crystal	space group	case	functional	volume [Å³ per atom]	observed
GaB5N5P	P3m1	-	r2SCAN+rVV10	9.3	-
PdCo<sub>3</sub>	Pmmm, orthorhombic	-	DFT (PBEsol)	11.6	-
AgMgP<sub>2</sub>	P-6m2, hexagonal	at 6 GPa	PET-MAD-S 1.6 (machine-learned potential)	18.6	-
ordered Mg<sub>0.5</sub>Zn<sub>0.5</sub>O	P4/mmm, tetragonal	-1.5% uniaxial strain along [100]	PBE+D3	9.7	-
AgPtMo<sub>2</sub>	Pmm2, orthorhombic	+1% uniaxial strain along [001]	EAM (force field)	16.7	-
NbPF	Cmmm, orthorhombic	-	DFT (PBEsol)	15.8	-
TiSi<sub>2</sub>C<sub>3</sub>	P3m1, trigonal	-3% biaxial strain in the (0001) plane	PET-OMat-S (machine-learned potential)	10.9	-
TaVSi<sub>2</sub>	Cmmm, orthorhombic	-	PET-MAD-S 1.6 (machine-learned potential)	14.3	-
ordered In<sub>1.5</sub>Ga<sub>0.5</sub>S<sub>3</sub>	R3, rhombohedral	+3% biaxial strain in the (0001) plane	MACE-MPA-0 (machine-learned potential)	22.4	-
Ga<sub>2</sub>La	P6/mmm, hexagonal	-	PET-OMAD-S (machine-learned potential)	23.0	volume 23.71 Å³/atom (diffraction)
Sr2BiTaO6	R-3	-	LAK	15.2	-
VWO5	I4mm	at 5 GPa	DFT (PBE)	16.3	-
Hf<sub>2</sub>ZrSr<sub>3</sub>O<sub>9</sub>	P4/mmm, tetragonal	-	DFT (PBEsol)	13.9	-
beta-SnS	-	+1.2% uniaxial strain along [001]	DFT (LDA)	22.7	unstrained SnS (Pnma): volume 24.19 Å³/atom (diffraction)
InSb-I	-	-	PET-OMat-S+D3(BJ) (machine-learned potential)	35.2	volume 33.98 Å³/atom (diffraction)
BiCuBr<sub>2</sub>I<sub>2</sub>	P2/m, monoclinic	at 1.5 GPa	MACE-MPA-0+D3(BJ) (machine-learned potential)	29.8	-
Zr<sub>3</sub>Sr<sub>2</sub>BaO<sub>9</sub>	P-3m1, trigonal	-	DFT (PBEsol)	14.2	-
SnInAg<sub>2</sub>	Cmmm, orthorhombic	+2% biaxial strain in the (010) plane	PET-MAD-S 1.6 (machine-learned potential)	21.3	-
NbSrO<sub>3</sub>	I4/mcm, tetragonal	-	PET-OMat-S (machine-learned potential)	13.6	NbSrO3 (Pnma): volume 13.07 Å³/atom (diffraction)
Sr2ZrPbO6	Amm2	-	CHGNet 0.3.0 (machine-learned potential)	15.4	-
Cs3BrI2	C2/m	at 1.5 GPa	AM05	41.8	-
In<sub>3</sub>Sc<sub>4</sub>N<sub>7</sub>	R-3m, rhombohedral	R-3m order with 14% unlike pairs	DFT (PBE)	12.2	-
CuGaTe2	P4/mmm	-	PET-MAD-S 1.6 (machine-learned potential)	22.8	-
AlAu	Cmmm, orthorhombic	-	DFT (r2SCAN)	17.0	-